Within r2SCAN, tetragonal Sc4Co5Al (P4/mmm) is found to have a maximum spin moment within an atomic sphere of 1.12 Bohr magnetons.
tetragonal V5PdPt4 (P4/mmm) was studied in r2SCAN, where its maximum spin moment within an atomic sphere equals 1.22 Bohr magnetons.
orthorhombic TiV4Al (Cmmm) was studied in r2SCAN, where its maximum spin moment within an atomic sphere equals 1.55 Bohr magnetons.
monoclinic BaPdF5 (C2/c) was studied in r2SCAN, where its maximum spin moment within an atomic sphere equals 0.45 Bohr magnetons, its average spin splitting within 1 eV below the valence band maximum equals 0.021 eV, its average spin splitting in the lowest 1 eV of unoccupied states equals 0.007 eV and its ΔE (lowest non-altermagnetic order minus lowest altermagnetic order) equals 0.0 meV per magnetic atom.
Within r2SCAN, hexagonal EuPdIn (P-62m) is found to have a maximum spin moment within an atomic sphere of 6.78 Bohr magnetons.
monoclinic Na2WCl6 (P2_1/c) was studied in r2SCAN+U+rVV10, where its maximum spin moment within an atomic sphere equals 1.27 Bohr magnetons and its ΔE (lowest non-altermagnetic order minus lowest altermagnetic order) equals -1.1 meV per magnetic atom.
Within r2SCAN, monoclinic Ag2Cr2SiS6 (C2/m) is found to have a maximum spin moment within an atomic sphere of 2.67 Bohr magnetons.
In the lab, CoF2 (rutile, P42/mnm) shows an ordered moment of 2.57 μB (powder, for Co, neutron diffraction). Within r2SCAN+U, orthorhombic CoF2 (cobalt difluoride) (Pnma) is found to have a maximum spin moment within an atomic sphere of 2.63 Bohr magnetons, an average spin splitting within 1 eV below the valence band maximum of 0.005 eV, an average spin splitting in the lowest 1 eV of unoccupied states of 0.002 eV and a ΔE (lowest non-altermagnetic order minus lowest altermagnetic order) of 0.5 meV per magnetic atom.
When SrFe2OS2 (Pmmn) is measured, the ordered moment is 3.3 μB (for Fe, 10 K, neutron powder diffraction). SrFe2OS2 (Pmmn) was studied in r2SCAN, where its maximum spin moment within an atomic sphere equals 2.92 Bohr magnetons and its ΔE (lowest non-altermagnetic order minus lowest altermagnetic order) equals -8.6 meV per magnetic atom.
Within r2SCAN+U, orthorhombic In2CrSbO8 (Cmmm) is found to have a maximum spin moment within an atomic sphere of 1.08 Bohr magnetons.
Within r2SCAN, tetragonal MnFeAl4 (P4/mmm) is found to have a maximum spin moment within an atomic sphere of 2.89 Bohr magnetons.
Within r2SCAN, cubic Ru2FeGa (Fm-3m) is found to have a maximum spin moment within an atomic sphere of 3.10 Bohr magnetons.
Na3Mg2NpS6 (C2/m) was studied in r2SCAN, where its maximum spin moment within an atomic sphere equals 2.37 Bohr magnetons.
tetragonal Ti2FeNiIr2In2 (P-4m2) was studied in r2SCAN, where its maximum spin moment within an atomic sphere equals 2.45 Bohr magnetons.
Within r2SCAN, hexagonal YCo3Cu2 (P6/mmm) is found to have a maximum spin moment within an atomic sphere of 1.74 Bohr magnetons.
tetragonal MnCu8 (I4/mmm) was studied in r2SCAN, where its maximum spin moment within an atomic sphere equals 3.91 Bohr magnetons.